Calculated properties

DD-r²SCANH gives InGaN2 (Cc) a computed widest band gap in the vicinity of the Fermi level of 1.936 eV and a computed E_gap (HOMO-LUMO) of 1.936 eV. Experimentally, In0.5Ga0.5N (alloy, wurtzite, P63mc) has a band gap of 1.75 eV (film, 295 K, optical absorption).
hybrid DFT (HSE06) predicts that Cd_Ga (site 1 of 3) in trigonal GaAlAs2 (P3m1) (1 in every 12 substituted) (remark: doubtful) has a computed widest band gap in the vicinity of the Fermi level of 1.398 eV, a cell spin magnetic moment of 0.000 μ_B and a largest local magnetic moment (spin contribution) of 0.000 μ_B.
DFT-PBEsol predicts that antifluorite Rb2O (Fm-3m) has a computed widest band gap in the vicinity of the Fermi level of 1.485 eV and a computed E_gap (HOMO-LUMO) of 1.485 eV.
SOGGA predicts that K_Na in orthorhombic Na2AgP (Cmcm) (1 in every 16 substituted) has a computed widest band gap in the vicinity of the Fermi level of 0.637 eV and a computed E_gap (HOMO-LUMO) of 0.637 eV.
hybrid DFT (HSE06) gives cubic MgO2 (magnesium peroxide) (Pa-3) a computed widest band gap in the vicinity of the Fermi level of 6.356 eV and a computed E_gap (HOMO-LUMO) of 6.356 eV. When MgO2 (Pa-3) is measured, the optical gap is 4.41 eV (nanostructure, UV-Vis absorption).
DFT (LDA) predicts that orthorhombic ScCuSnS3 (Cmc21) has a computed widest band gap in the vicinity of the Fermi level of 1.081 eV and a computed E_gap (HOMO-LUMO) of 1.081 eV.
DFT (r2SCAN) predicts that a neutral I vacancy (site 1 of 3) in Na4LiI5 (R-3m) (30-atom cell) has a computed widest band gap in the vicinity of the Fermi level of 2.819 eV and a computed E_gap (HOMO-LUMO) of 0.348 eV.
r²SCAN+rVV10 predicts that pyrite-type tin dioxide (Pa-3) has a computed widest band gap in the vicinity of the Fermi level of 1.648 eV and a computed E_gap (HOMO-LUMO) of 1.648 eV. As measured, SnO2 (P42/mnm) has a band gap of 3.5 eV (n-type electrode).
hybrid DFT (HSE06) predicts that neutral He_i in hexagonal KAs4O6Br (P6/mmm) (supercell size: 36 atoms) has a computed widest band gap in the vicinity of the Fermi level of 4.254 eV and a computed E_gap (HOMO-LUMO) of 4.254 eV.
hybrid DFT (HSE06) predicts that Ru_Ca in K2NiF4-type dicalcium silicate (1 in every 10 substituted) has a computed widest band gap in the vicinity of the Fermi level of 2.929 eV, a computed E_gap (HOMO-LUMO) of 2.929 eV, a cell spin magnetic moment of 4 μ_B and a largest local magnetic moment (spin contribution) of 3.320 μ_B.
revPBE0 predicts that triclinic Ag4Cd2Sn2Te7Se (P1) (short dopant–dopant distance) has a computed widest band gap in the vicinity of the Fermi level of 1.285 eV and a computed E_gap (HOMO-LUMO) of 1.285 eV.
SG4 predicts that Se_Mg in wurtzite magnesium telluride (P63mc) (1 in every 18 substituted) has a computed widest band gap in the vicinity of the Fermi level of 1.230 eV and a computed E_gap (HOMO-LUMO) of 1.230 eV. Experiment gives undoped MgTe (β, wurtzite, P63mc) a band gap of 3.49 eV (direct).
DFT-PBEsol predicts that Al substituting for Cd (next to 4 S) in Pb3Cd3S4Se2 (Cm) (1 in 9) has a computed widest band gap in the vicinity of the Fermi level of 0.877 eV and a computed E_gap (HOMO-LUMO) of 0.000 eV.
hybrid DFT (HSE06) predicts that neutral Va_O (site 3 of 3) in triclinic V2AgO6 (P-1) (supercell size: 36 atoms) has a computed widest band gap in the vicinity of the Fermi level of 1.325 eV, a computed E_gap (HOMO-LUMO) of 0.159 eV, a cell spin magnetic moment of 2 μ_B and a largest local magnetic moment (spin contribution) of 0.549 μ_B.
hybrid DFT (HSE06) gives a neutral H interstitial in Al4As3Sb (I212121) (32-atom cell) (remark: doubtful) a computed widest band gap in the vicinity of the Fermi level of 0.995 eV.
DFT (r2SCAN) predicts that tetragonal NaAgIn2Te4 (I-4) has a computed widest band gap in the vicinity of the Fermi level of 1.051 eV and a computed E_gap (HOMO-LUMO) of 1.051 eV.
hybrid DFT (HSE06) predicts that Be_Pb in rock-salt lead selenide (Fm-3m) (1 in every 16 substituted) has a computed widest band gap in the vicinity of the Fermi level of 0.763 eV and a computed E_gap (HOMO-LUMO) of 0.763 eV. When undoped PbSe (Fm-3m) is measured, the band gap is 0.27 eV (approximate).
hybrid DFT (HSE06) gives La_Sc in pyrochlore-type scandium disilicate (1 in every 8 substituted) a computed widest band gap in the vicinity of the Fermi level of 5.756 eV and a computed E_gap (HOMO-LUMO) of 5.756 eV.
HISS predicts that Sr_Cs in orthorhombic Cs2Li2HfSe4 (C222) (1 in every 8 substituted) has a computed widest band gap in the vicinity of the Fermi level of 3.244 eV, a cell spin magnetic moment of 1 μ_B and a largest local magnetic moment (spin contribution) of 0.166 μ_B.
DFT (LDA) predicts that orthorhombic NiCN2 (nickel carbodiimide) (Cmcm) has a computed widest band gap in the vicinity of the Fermi level of 0.205 eV and a computed E_gap (HOMO-LUMO) of 0.205 eV.
HSEsol gives beta-platinum dioxide a computed widest band gap in the vicinity of the Fermi level of 1.934 eV and a computed E_gap (HOMO-LUMO) of 1.934 eV. In the lab, PtO2 (P-3m1) shows a band gap of 1.3 eV (film, optical).
hybrid DFT (HSE06) predicts that Be substituting for Mg in Mg2CdS2Se (Cmc21) (1 in 12) has a computed widest band gap in the vicinity of the Fermi level of 3.351 eV and a computed E_gap (HOMO-LUMO) of 3.351 eV.
DD-RSH-CAM gives rhombohedral Mg2ScVO6 (R3) a computed widest band gap in the vicinity of the Fermi level of 4.979 eV and a computed E_gap (HOMO-LUMO) of 4.979 eV.
hybrid DFT (HSE06) gives P_N in tetragonal CaSnN2 (I-42d) (1 in every 16 substituted) a computed widest band gap in the vicinity of the Fermi level of 2.177 eV and a computed E_gap (HOMO-LUMO) of 2.177 eV. Measurements on undoped CaSnN2 (R-3m) find a band gap of 2.3 eV (UV-vis diffuse reflectance).